Calculated properties

Within GGA-PBEsol, CoGe6Ni2 (space group Immm) is found to have a near-Fermi-level density of states (DOS, window half-width ≈ 0.2 eV) of 0.357 states/eV per atom.

Within r²SCAN, CrMn3Ge4 (space group R3) (remark: doubtful: it includes the strain energy of another functional's geometry) is found to have a ΔHf of -0.04 eV/atom.

2H-WSe2 (space group P63/mmc) (+2% biaxial strain in the (0001) plane, other dimensions held) was studied in GFN1-xTB (tight binding), where its E(ε) − E(0) equals 9.283 meV atom⁻¹ and its half-trace of the in-plane stress tensor (compression negative) equals 3.796 GPa.

Within HSE06@PBE, AsB3O6 (space group C2) (+2% uniaxial strain parallel to [001]) is found to have a calculated direct band gap of 6.348 eV.

LiPSe2 (space group Cc) was studied in GGA-PBEsol, where its calculated band gap Eg equals 0.49 eV.

AlBiO3 (space group R3m) ((0001) biaxial strain, ε∥ = +2.4%, ε⊥ = 0) was studied in MACE-MPA-0 (machine-learned potential), where its E(ε) − E(0) equals 13.93 meV atom⁻¹ and its half-trace of the in-plane stress tensor (compression negative) equals 7.507 GPa.

Within PET-OMat-S (machine-learned potential), C2NbTa (space group P4/mmm) is found to have a K0 of 300 GPa.

Ge7Si3 (space group Imm2) was studied in SevenNet-l3i5 (machine-learned potential) (remark: without LO-TO splitting), where its highest optical phonon frequency at Γ equals 351 cm^-1.

B5N8Sc3 (space group P3m1) was studied in r²SCAN+D3(BJ)-ATM, where its average volume per atom equals 10.1 Å^3/atom.

Within GGA-PBEsol, RuNbO4 (space group Cmmm) is found to have a K0 of 258 GPa.

LaLuO3 (space group P3m1) was studied in GGA-PBEsol, where its ΔHf equals -3.45 eV/atom.

Within GGA-PBE, AlAsInSb (space group Pmm2) is found to have a lattice parameter along the a axis of 4.348 Å, a unit-cell parameter b of 4.397 Å, a unit cell dimension c of 6.206 Å, a calculated density of 4.737 g/cm3 and an average nearest-neighbor distance of 2.617 Å.

willemite-II Si3N4 (space group I-43d) was studied in GGA-PBEsol (remark: doubtful), where its mh* (harmonic average over directions) equals 1.319 m_0.

Within GGA-PBEsol, NbO8RuV2 (space group Cm) is found to have a net magnetic moment μ of 0.08 Bohr magnetons per atom.

fluorite-type tin dioxide (space group Fm-3m) was studied in GGA-PBE, where its near-Fermi-level density of states (DOS, window half-width ≈ 0.2 eV) equals 0.030 states/eV per atom.

Within LDA, GeN4SiSn (space group P2_1/m) is found to have a lattice parameter along the a axis of 8.089 Å, a unit-cell parameter b of 3.101 Å, a unit cell dimension c of 8.202 Å, a calculated density of 5.108 g/cm3, an average nearest-neighbor distance of 1.798 Å and a conventional unit-cell parameter β of 119.5 °.

Within MACE-MPA-0 (machine-learned potential), O4SiSn (space group Fmmm) is found to have a wavenumber of the lowest-lying optical phonon at the Brillouin zone centre (negative if imaginary) of -171.8 cm^-1.

Hf2O8SnTi (space group Immm) was studied in GGA-PBEsol, where its calculated direct band gap equals 1.861 eV.

Within SevenNet-0 (machine-learned potential), TiNbMoN3 (space group P3m1) is found to have a wavenumber of the lowest-lying optical phonon at the Brillouin zone centre (negative if imaginary) of 88.25 cm^-1.

As measured, Ti2N (P42/mnm) has a formation enthalpy of -397.4 kJ/mol (handbook value quoted as experimental). dititanium nitride (space group P-3m1) was studied in MS2 (remark: doubtful: it includes the strain energy of another functional's geometry), where its ΔHf equals -1.34 eV/atom.

Within PBE+D3(BJ), NaSSbTe (space group Pmm2) is found to have a near-Fermi-level density of states (DOS, window half-width ≈ 0.4 eV) of 0.243 states/eV per atom.

Within GGA-PBEsol, AgCl2Na (space group P4/mmm) (remark: without LO-TO splitting) is found to have a highest optical phonon frequency at Γ of 216 cm^-1.

F12Ni3Rb2Ti (space group R-3m) was studied in r²SCAN, where its net magnetic moment μ equals 0.11 Bohr magnetons per atom.

SnGe3Se4 (space group Pm) was studied in GW (G0W0@PBE), where its calculated band gap Eg equals 0.82 eV.

BaHf2O6Pb (space group P4/mmm) was studied in GW (G0W0@PBE), where its calculated direct band gap equals 4.174 eV.

Be2Hg2S3Se (space group P3m1) was studied in GGA-PBE, where its mh* (harmonic average over directions) equals 0.274 m_0, its modulus of rigidity (Hill average) equals 24.42 GPa, its Hill Young's modulus EH equals 64.56 GPa, its elastic tensor component C11 equals 81.14 GPa and its elastic tensor component C12 equals 40.42 GPa.

Measurements on NbN (Fm-3m) find a band gap of 0 eV (a metal, no gap). Within HSE06@PBE, niobium nitride (space group I4_1md) is found to have a calculated band gap Eg of 1.00 eV.

Ce3HfO8 (space group P4/mmm) (at 3 GPa) was studied in GGA-PBE, where its lattice parameter along the a axis equals 3.766 Å, its unit cell dimension c equals 10.73 Å, its calculated density equals 7.931 g/cm3, its average nearest-neighbor distance equals 2.297 Å, its minimum first-shell coordination distance d_min of O equals 2.248 Å and its maximum first-shell bond length around oxygen equals 2.759 Å.

Cu2AgSn (space group Fm-3m) (+2.25% biaxial strain in the (001) plane) was studied in r²SCAN, where its average volume per atom equals 15.7 Å^3/atom.

Al4GaSb5 (space group Cm) ((100) biaxial strain, ε = -2.4%) was studied in PET-OMat-S (machine-learned potential), where its E(ε) − E(0) equals 11.38 meV atom⁻¹ and its half-trace of the in-plane stress tensor (compression negative) equals -2.536 GPa.

CdMg3O4 (space group Pm-3m) ((110) biaxial strain, ε = -1%) was studied in GGA-PBEsol, where its calculated density equals 4.941 g/cm3, its average nearest-neighbor distance equals 2.176 Å, its minimum first-shell coordination distance d_min of O equals 2.176 Å, its maximum first-shell bond length around oxygen equals 2.194 Å and its lattice strain perpendicular to the (110) planes equals 0.682 %.

An atomically thin sheet of BrCl3N4Zr4 was studied in HSE (remark: doubtful), where its electron affinity equals 4.21 eV.